Calculated properties

DFT-PBEsol gives Ga2Al2SiO8 (C2/m, monoclinic) (+1.6% uniaxial strain parallel to [100]) an average electron effective mass of 0.38 m₀.
DFT-PBEsol predicts that cadmium mercury zinc telluride (Cd2HgZn3Te6) (P3m1, trigonal) has an average electron effective mass of 0.04 m₀.
DFT-PBEsol predicts that Al2In4As3Sb3 (P3m1, trigonal) (-1.6% uniaxial strain parallel to [11-20]) has a mean lateral strain ε_lat of 0.458 %.
PET-OMAD-S (machine-learned potential) predicts that hafnium zirconium nitride (HfZr5N6) (C2/m, monoclinic) has a formation energy per atom of -1.97 eV/atom.
DFT-r2SCAN predicts that Cr2HF (P-4m2, tetragonal) (at p = 3 GPa) (remark: not the ground state) has a magnetic moment of 1.41 μB per atom.
DFT-PBEsol gives La2CF (R-3m, rhombohedral) a formation energy per atom of -1.50 eV/atom.
DFT-PBE predicts that Ge3C (P3m1, trigonal) has a formation energy per atom of 0.57 eV/atom.
PBE+D3 predicts that rock-salt SrSe (Fm-3m) (remark: without LO-TO splitting) has an ω_max(Γ) of 134 cm⁻¹. Experiment gives it a zone-centre TO phonon of 141 cm⁻¹.
DFT (LDA) predicts that rock-salt YS (Fm-3m, cubic) (remark: without LO-TO splitting) has an ω_max(Γ) of 310 cm⁻¹.
DFT-r2SCAN predicts that MgCs2H2F2 (I4/mmm, tetragonal) (-1.5% uniaxial strain parallel to [001]) has a theoretical band-gap energy of 4.33 eV.
MACE-MPA-0 (machine-learned potential) gives CeOSe (F-43m) a lowest ω_opt(Γ) (< 0 if imaginary) of -136.5 cm⁻¹.
DFT-PBEsol gives gallium aluminum arsenide (Ga2AlAs3) (Imm2, orthorhombic) (+1.6% uniaxial deformation along [010], cell otherwise fixed) a strain energy per atom of 2.345 meV/atom and an applied uniaxial stress (σ > 0 for tension) of 2.052 GPa.
DFT-PBEsol predicts that LuYMg8Rb2Sb8 (C2/m, monoclinic) (biaxial ε∥ = +2%, (001) plane) has a theoretical smallest direct gap of 0.330 eV.
DFT-r2SCAN predicts that HgZn2Te3 (P63mc) has an average electron effective mass of 0.07 m₀.
DFT-PBE gives sodium lanthanum zirconium oxide (NaLaZr2O6) (Fm-3m, cubic) (remark: doubtful: it includes the strain energy of another functional's geometry) a formation energy per atom of -3.06 eV/atom.
DFT-PBE predicts that gamma′-Fe4N (Pm-3m) (spins ferromagnetic) has an average volume per atom of 10.9 Å³/atom. In experiments on Fe4N (P-43m), the volume is 10.89 Å³/atom (diffraction).